Computed values

Crystal, Space group, System, Method, Remark, Result, observed
In4S2Se3Te, Pm, "two-dimensional structure, thickness 1 layer", SG4, doubtful, ionization potential 5.54 eV, -
CuLaSrSe3, P2_1/m, -, PET-OMAD-S (machine-learned potential), without LO-TO splitting, highest zone-center phonon frequency 183 cm⁻¹, -
CrSc2H6, Fm-3m, "neutral Li interstitial defect (Li_i), 36-atom simulation cell, with respect to the elemental phases", SevenNet-l3i5 (machine-learned potential), -, formation energy -0.25 eV, -
tantalum disilicide, P3_112, "W dopant on a Ta site (W_Ta), sublattice concentration 1/9", TPSS, doubtful: it includes the strain energy of another functional's geometry, substitution energy 0.62 eV, -
Zn3CdMgTe5, Imm2, "(100) facet, 8.8 Å slab", TM, -, theoretical band gap 1.93 eV, -
Sn2Mo, I4/mcm, "Al dopant on a Sn site (Al_Sn), sublattice concentration 1/16", MACE-MPA-0 (machine-learned potential), -, substitution energy 0.24 eV, -
Nb5Ta2, I4/mmm, -, DFT (r2SCAN), -, lattice constant a 3.303 Å; lattice constant c 23.13 Å; density 10.87 g/cm³; mean distance to the nearest neighbour 2.858 Å; shortest distance between two atoms 2.855 Å, -
BaInVF6, P3m1, "neutral F vacancy (site 1 of 2), 27-atom cell", hybrid DFT (HSE06), doubtful, theoretical widest gap near the Fermi level 1.677 eV, -
Ni3PtFe3Mn, Imm2, -, MACE-MPA-0 (machine-learned potential), without LO-TO splitting, highest zone-center phonon frequency 255 cm⁻¹, -
ZrSr2O4, Pbam, "(010) facet, 10.2 Å slab", DFT (r2SCAN), -, surface energy 1.26 J/m², -
Al4AgCo2, R-3m, -, EAM (force field), doubtful: it relaxed to a cell whose proportions differ from the given one's by over 8%, bulk modulus 107 GPa, -
RuMo4Ti3N8, Cm, "neutral vacant Mo site (Va_Mo) (site 2 of 4), cell size N_atoms = 32", DFT-PBEsol, -, density of states within about 0.4 eV of the Fermi level 0.417 states/eV per atom, -
β-YF3-type gadolinium trifluoride, -, "(100) facet, 9.8 Å slab", PBEsol+SOC, -, surface energy 0.96 J/m², -
NbCaO4, P-1, "(110) facet, 11.2 Å slab", TASK, -, ionization potential 6.02 eV, -
In2Cu2NiPdZr2, P-4m2, -, HISS, -, density of states within about 0.4 eV of the Fermi level 0.282 states/eV per atom, -
In8AuAg3, Ibam, -, DFT (LDA), -, density of states within about 0.4 eV of the Fermi level 0.363 states/eV per atom, -
Cd3Sn3WO12, R3, "neutral Sn vacancy, 38-atom cell", BEEF-vdW, -, net spin moment of the cell 4 μB; largest spin moment on one atom 0.584 μB, -
Zn3Cd5Se2Te6, R3m, "neutral Se self-interstitial (Se_i), 48-atom simulation cell, with respect to the elemental phases", DFT (LDA), doubtful: it includes the strain energy of another functional's geometry, formation energy 0.47 eV, -
In2CuAgSe4, I-42m, "(100) facet, 8.9 Å slab", hybrid DFT (HSE06), doubtful: it includes the strain energy of another functional's geometry, surface energy 0.78 J/m², -
InN, F-43m, "W substituting for In, 1 in 27", DFT-PBEsol, -, theoretical gap between filled and empty levels 0.000 eV, -
CuSr2F6, Cmce, "neutral vacant F site (Va_F) (3-fold site), cell size N_atoms = 36", hybrid DFT (HSE06), -, theoretical widest gap near the Fermi level 1.719 eV; theoretical gap between filled and empty levels 1.564 eV; net spin moment of the cell 3 μB; largest spin moment on one atom 0.825 μB, -
Mo3WS2Se6, Pm, "neutral vacant Se site (Va_Se) (site 1 of 6), 24-atom simulation cell, with respect to the elemental phases", r²SCAN+rVV10, -, formation energy 3.07 eV, -
ScHf5N5, P-1, "neutral N interstitial, 33-atom cell, from the pure elements", DFT-PBEsol, -, formation energy -3.66 eV, -
hexagonal diamond silicon, P6_3/mmc, -, PBEsol+U, -, theoretical widest gap near the Fermi level 0.293 eV; theoretical gap between filled and empty levels 0.293 eV, "band gap = 1.2 eV (4-layer polytype, optical transmission)"
AgLaSrTe3, P2_1/m, -, WC, -, hole mass (harmonic mean over directions) 0.432 m_e, -
AuPtTi6, Pm-3, "Cu dopant on an Au site (Cu_Au), sublattice concentration 1/4", HSEsol, -, density of states within about 0.4 eV of the Fermi level 0.773 states/eV per atom, -
GaAgBr2I2, P1, "neutral Ag-on-I antisite (Ag_I) (site 2 of 2), 30-atom simulation cell, with respect to the elemental phases", PET-OMat-S+D3(BJ) (machine-learned potential), -, formation energy 2.05 eV, -
Zn3Ga2Ge3N8, P-4, "neutral Ga vacancy (site 1 of 2), 32-atom cell, from the pure elements", DFT (r2SCAN), -, formation energy 7.42 eV, -
ZnYAsO, R-3m, -, DFT (r2SCAN), -, theoretical band gap 1.12 eV, ZnYAsO (P4/nmm): band gap = 1.9 eV (optical)
NbTiSi2As2, P4mm, "neutral vacant Si site (Va_Si), cell size N_atoms = 24", TM, -, density of states within about 0.4 eV of the Fermi level 0.381 states/eV per atom, -
NbZr4HfN6, P3m1, "O dopant on a N site (O_N) (site 5 of 6), sublattice concentration 1/18", OFR2, doubtful: it includes the strain energy of another functional's geometry, substitution energy -1.15 eV, -
CeMg2Si2, P4/mmm, -, DFT-PBEsol, -, bulk modulus 71 GPa, -